Computed values

[SevenNet-0 (machine-learned potential)] Li2HgSiTe4 in I-42m, #121: stiffness matrix element C44 = 9.59 GPa, ν (Hill average) = 0.340, longitudinal wave velocity of the polycrystalline aggregate = 2.680 km/s, isotropic aggregate V_S = 1.321 km/s, Debye temperature from elastic constants = 140.6 K
[PBEsol] α-silicon nitride in P31c, #159, under biaxial strain of +1% in the (11-20) plane: directionally averaged hole effective mass (harmonic mean) = 1.433 m_0, strain energy E_s = 2.967 meV/atom, ⟨σ_∥⟩ (tension positive) = 4.472 GPa
[PBEsol] HgMn3Te4 in P-3m1: formation energy = -0.04 eV atom⁻¹
[PBE] La4Ni3O8 in I4/mmm, +1% biaxial strain in the (100) plane: strain energy E_s = 1.897 meV/atom, ⟨σ_∥⟩ (tension positive) = 2.300 GPa
[PBE+D3(BJ)] beta-GaSe in P63/mmc, +1% biaxial strain in the (0001) plane (remark: doubtful): mean electronic dielectric constant ε_∞ = 8.129, long-wavelength refractive index n_∞ averaged over polarisation directions = 2.851 [measured: unstrained GaSe (hexagonal, P63/mmc): electronic permittivity 7.44 (in the basal plane); unstrained GaSe (phase not stated): refractive index 2.75 (single crystal, at 1547 nm)]
[PBE] fluorite-type SnO2 in Fm-3m, at 3 GPa: mean atomic volume = 11.2 Å³/atom [measured: SnO2 (P42/mnm) at ambient pressure: volume 11.91 Å³/atom (diffraction)]
[PET-OMat-S+D3(BJ) (machine-learned potential)] Hf2ZrTiS8 in P2/m, #10, +4.5% axial strain along [010] at fixed cross-section: lowest ω_opt(Γ) (< 0 if imaginary) = -95.18 cm-1
[PBE] orthorhombic barium iodide, uniaxial strain ε = +0.75% along [100]: mean atomic volume = 44.1 Å³/atom [measured: unstrained BaI2 (Pnma): volume 42.18 Å³/atom (diffraction)]
[PBEsol] CuC6 in P6/mmm, on the lattice of AuC6: average nearest-neighbor distance ⟨d_NN⟩ = 1.655 angstrom, mean Cu-site bond distance (CN = 12) = 3.086 angstrom
[PBE] Ho2Hf3CrSb3 in P63/mcm, #193: cell parameter a = 8.807 angstrom, cell parameter along the c axis = 5.952 angstrom
[PET-OMat-S (machine-learned potential)] Fe2Co3Ni3 in P-4m2: lowest ω_opt(Γ) (< 0 if imaginary) = 156.7 cm-1
[PET-OMat-S (machine-learned potential)] HfMo2N3 in P-6m2, #187, under biaxial strain of +1.5% in the (10-10) plane: strain energy E_s = 9.155 meV/atom, ⟨σ_∥⟩ (tension positive) = 8.924 GPa